First-principles data

| formula | symmetry | method | heat of formation [eV atom⁻¹] | experiment |
|---|---|---|---|---|
| Cu$_{3}$TiO$_{4}$ | P2/m, #10 | r2SCAN+U+rVV10 | -1.59 | - |
| Ti$_{6}$TlB$_{11}$ | P$\bar{6}$m2, #187 | r2SCAN | -1.00 | - |
| AgSi$_{2}$H$_{2}$Br | P2$_{1}$/m, #11 | r2SCAN | -0.07 | - |
| Hg5Cd5Te2S8 | P21 | r2SCAN | -0.49 | - |
| KTa$_{6}$Si$_{6}$N$_{15}$ | P$\bar{6}$2m, #189 | r2SCAN | -1.26 | - |
| In$_{5}$Zr$_{8}$N$_{11}$ | R$\bar{3}$m, #166 | PBEsol | -1.27 | - |
| TiSi$_{2}$O$_{6}$ | Fdd2, #43 | HSE06 | -2.99 | - |
| Li$_{2}$ThGe$_{2}$ | I4/mmm, #139 | r2SCAN | -0.60 | - |
| Nb8SnC6As4 | P2/m | r2SCAN | -0.48 | - |
| Al$_{2}$Se$_{3}$ | Imm2, #44 | r2SCAN | -1.00 | Al2Se3 (Cc): formation enthalpy = -566.8 kJ/mol (powder, 298 K, tabulated standard enthalpy of formation) |
| Y$_{5}$Sb$_{4}$ | Cmce, #64 | r2SCAN | -1.22 | - |
| SiS$_{2}$ | P4$_{2}$/nmc, #137 | r2SCAN | -0.69 | SiS2 (Ibam): formation enthalpy = -250.6 kJ/mol (298 K) |
| ZrRe$_{3}$N$_{6}$ | P6$_{3}$/mcm, #193 | r2SCAN | -0.54 | - |
| Pd$_{5}$AgSn$_{2}$ | Pbam, #55 | r2SCAN | -0.42 | - |
| Sc3SbTe3 | P-3 | r2SCAN+rVV10 | -1.35 | - |
| Ti4IrPt3Ge4 | P-43m | r2SCAN | -0.92 | - |
| LiCaB$_{10}$ | Cmmm, #65 | r2SCAN | -0.27 | - |
| Mg$_{7}$MnScGa$_{8}$Al$_{7}$O$_{32}$ | P1, #1 | r2SCAN | -2.80 | - |
| NiFe$_{2}$O$_{4}$ | P4$_{1}$22, #91 | r2SCAN+U | -1.60 | NiFe2O4 (alloy, Fd-3m): formation enthalpy = -1071 kJ/mol (298.15 K, assessed experimental thermochemistry) |
| Ir$_{6}$BeGa$_{4}$Al | P2$_{1}$, #4 | r2SCAN | -0.48 | - |
| MgHf$_{4}$N$_{5}$ | I4/m, #87 | r2SCAN | -1.83 | - |
| Nb$_{4}$C$_{3}$ | C2/c, #15 | r2SCAN+rVV10 | -0.70 | - |
| Rb$_{3}$GdSc$_{2}$O$_{6}$ | I$\bar{4}$2d, #122 | HSE06 | -2.70 | - |
| FeAs | P4/nmm, #129 | r2SCAN | 0.10 | FeAs (westerveldite, Pnma): formation enthalpy = -43.51 kJ/mol, or -0.2255 eV/atom (298.15 K) |
| AgAlTe$_{2}$ | I$\bar{4}$2d, #122 | r2SCAN+rVV10 | -0.40 | - |
| In$_{3}$Te$_{2}$Se | C2/m, #12 | r2SCAN | -0.53 | - |
| Fe$_{7}$Al$_{2}$Si$_{4}$ | P6/mmm, #191 | r2SCAN | -0.17 | - |
| NiCu$_{12}$Ga$_{3}$ | P4/mmm, #123 | r2SCAN | -0.09 | - |
| GaSi$_{18}$As$_{6}$ | P$\bar{3}$1m, #162 | r2SCAN | 0.01 | - |
| Zn2SiS4 | C2 | r2SCAN | -0.83 | - |
| KU2N2Te2 | I4/mmm | r2SCAN | -1.55 | - |
| SrBi$_{12}$Sc$_{10}$ZrO$_{36}$ | P1, #1 | r2SCAN | -2.51 | - |